Calculated properties

PdIn₃ [Immm] was studied in GGA-PBEsol (remark: without LO-TO splitting), where its top zone-centre optical mode equals 198 cm-1. LiPt₆Zn [P4/mmm] was studied in PET-OMAD-S (machine-learned potential), where its formation enthalpy equals -0.4 eV/atom. Within GGA-PBE, Fe₇Ni [C2/m] is found to have a magnetic moment per atom of 2.1 μ_B/atom. Pb2ZrSnO6 [Cm] was studied in HSE, where its calculated lowest direct band-gap energy E_dir equals 3.541 eV. A 2D sheet of ZnBi₂Te₄ (biaxially strained in plane by +3.6%) was studied in revPBE, where its me* equals 0.08 m₀. Within GGA-PBEsol, NbNO [I4₁md] (biaxially strained by +3% in the (001) plane, cell otherwise fixed) is found to have an average nearest-neighbor distance of 1.941 Å, a minimum distance from Nb to its nearest neighbors of 1.904 Å and a maximum first-shell bond length around niobium of 2.110 Å. Sn₂Pb₅Si [P3m1] was studied in r²SCAN, where its average volume per atom equals 37 Å³/atom. ordered Ti₀.₅Hf₀.₅O₂ [Cmmm] (under biaxial strain of +0.8% in the (001) plane) was studied in HSE, where its calculated band-gap energy equals 3.7 eV. In experiments on Ti0.5Hf0.5O2 (orthorhombic, Pbcn), the optical gap is 3.42 eV (nanostructure, nanocrystalline sputtered film, allowed indirect transition, optical transmission). Within PET-OMat-S (machine-learned potential), Ta₅Cr₃Al₂C₆ [P3m1] (under biaxial strain of +1.5% in the (0001) plane) is found to have an average volume per atom of 12 Å³/atom. Within MACE-MPA-0 (machine-learned potential), TiO2 [P3121] (-0.8% uniaxial strain along [1-100]) is found to have an average volume per atom of 20 Å³/atom. Measurements on unstrained TiO2 (P42/mnm) find a volume of 10.39 Å³/atom (diffraction). Within r²SCAN, IrAl3 [R-3m] (-1.6% uniaxial strain along [1-100]) is found to have a lattice constant a of 2.846 Å, a c-axis length of 25.27 Å, a crystal density of 7.603 g/cm^3, an average nearest-neighbor distance of 2.615 Å, a minimum distance from Al to its nearest neighbors of 2.562 Å and a maximum first-shell bond length around aluminum of 2.888 Å. Within GGA-PBEsol, Cs₄CdNi₃F₁₂ [R3̄m] (under biaxial strain of +2.4% in the (0001) plane) (remark: doubtful) is found to have a me* of 6.85 m₀. ordered Ge₁.₅Sn₁.₅N₄ [P6̄] was studied in PET-OMat-S (machine-learned potential), where its elastic stiffness c44 equals 43.37 GPa, its VRH Poisson's ratio equals 0.270, its HV (empirical estimate) equals 7.698 GPa, its polycrystalline P-wave velocity equals 5.399 km s⁻¹, its transverse acoustic velocity vT in polycrystalline form equals 3.030 km s⁻¹ and its ΘD (elastic) equals 410.2 K. Within SevenNet-l3i5 (machine-learned potential), TlGaSb2 [P-4m2] is found to have an arithmetic mean of the Voigt and Reuss shear moduli of 10.54 GPa, a Hill-averaged Young's modulus of 28.81 GPa, an elastic stiffness c11 of 53.67 GPa, an elastic stiffness c12 of 25.38 GPa, an elastic stiffness c13 of 30.02 GPa and an elastic stiffness c33 of 47.28 GPa. Within GGA-PBE, defect chalcopyrite CdGa₂Te₄ is found to have an average volume per atom of 34 Å³/atom. Measurements on it find a volume of 31.32 Å³/atom (diffraction). TiSnS₄ [P3̄m1] was studied in PBE+D3(BJ), where its lattice constant a equals 3.530 Å, its c-axis length equals 11.33 Å, its crystal density equals 4.005 g/cm^3, its average nearest-neighbor distance equals 2.497 Å, its minimum distance from Sn to its nearest neighbors equals 2.544 Å and its maximum first-shell bond length around tin equals 2.544 Å. Cs₆OCl₄ [R3̄c] was studied in GGA-PBE, where its calculated band-gap energy equals 2.1 eV. Within HSE, LiLaVO4 [P4/nmm] (no spin) is found to have a calculated band-gap energy of 0.0 eV. AgCoTi₂F₁₁ [C2/m] was studied in PBE+U, where its largest atomic spin magnetic moment equals 2.810 μ_B. Within GGA-PBEsol, B2 TiRu [Pm-3m] (+1.6% biaxial strain in the (110) plane) is found to have an average volume per atom of 14 Å³/atom. In experiments on unstrained TiRu (Pm-3m), the volume is 14.47 Å³/atom (diffraction). PdAu [Imma] was studied in GGA-PBEsol, where its energy relative to the R3̄m ordering equals -8.337 meV/atom. Within r²SCAN, Hf2WGeO8 [P2] is found to have a calculated band-gap energy of 1.2 eV. Within GGA-PBEsol, ZrTaSiGe [Pmm2] is found to have a formation enthalpy of -0.4 eV/atom. LaGe2 [P6/mmm] was studied in GGA-PBEsol, where its crystal density equals 6.776 g/cm^3, its average nearest-neighbor distance equals 2.786 Å, its lattice constant a equals 4.395 Å, its c-axis length equals 4.162 Å and its mean distance between the germanium site and the 3 closest atoms equals 2.538 Å. Experiment gives LaGe2 (α-ThSi2 type, I41/amd) a density of 7.059 g/cm³ (pycnometric). Within GGA-PBE, MgGeN₂ [R3̄m] (uniaxial strain ε = +0.8% along [0001]) is found to have an average volume per atom of 10 Å³/atom. ScCd4 [I4/m] was studied in PW91, where its calculated band-gap energy equals 0.0 eV. CaF2-type NiSi₂ (uniaxial strain ε = +2.4% along [001]) was studied in GGA-PBEsol, where its mean density of states in a window of roughly ±0.2 eV centred on EF equals 0.297 states/eV per atom, its mean Fermi speed equals 6.643 10⁵ m/s, its ΔE vs. the undeformed cell equals 1.749 meV/atom and its σ_uniaxial (tensile > 0) equals 2.162 GPa. AlBN2 [R3m] (at 2.5 GPa) was studied in GGA-PBEsol (remark: without LO-TO splitting), where its top zone-centre optical mode equals 1030 cm-1. Within GGA-PBE, Pb₂SiN₂Cl₂ [C2/m] (P = 2 GPa) is found to have a lattice constant a of 11.24 Å, a lattice constant b of 3.784 Å, a c-axis length of 6.985 Å, a crystal density of 6.146 g/cm^3, an average nearest-neighbor distance of 2.175 Å and a mean distance between the lead site and the 3 closest atoms of 2.421 Å. WGeC₂ [P3m1] (keeping the WSiC₂ lattice) was studied in GGA-PBEsol, where its mean density of states in a window of roughly ±0.4 eV centred on EF equals 0.312 states/eV per atom. hexagonal Lu₂O₃ (biaxially strained by +1.5% in the (0001) plane, cell otherwise fixed) was studied in PBE+D3, where its ΔE vs. the undeformed cell equals 7.303 meV/atom and its average in-plane normal stress (+ tensile, − compressive) equals 5.679 GPa. Sr₂ScTaO₆ [P4/mmm] was studied in PET-OMAD-S (machine-learned potential), where its elastic stiffness c44 equals 62.01 GPa.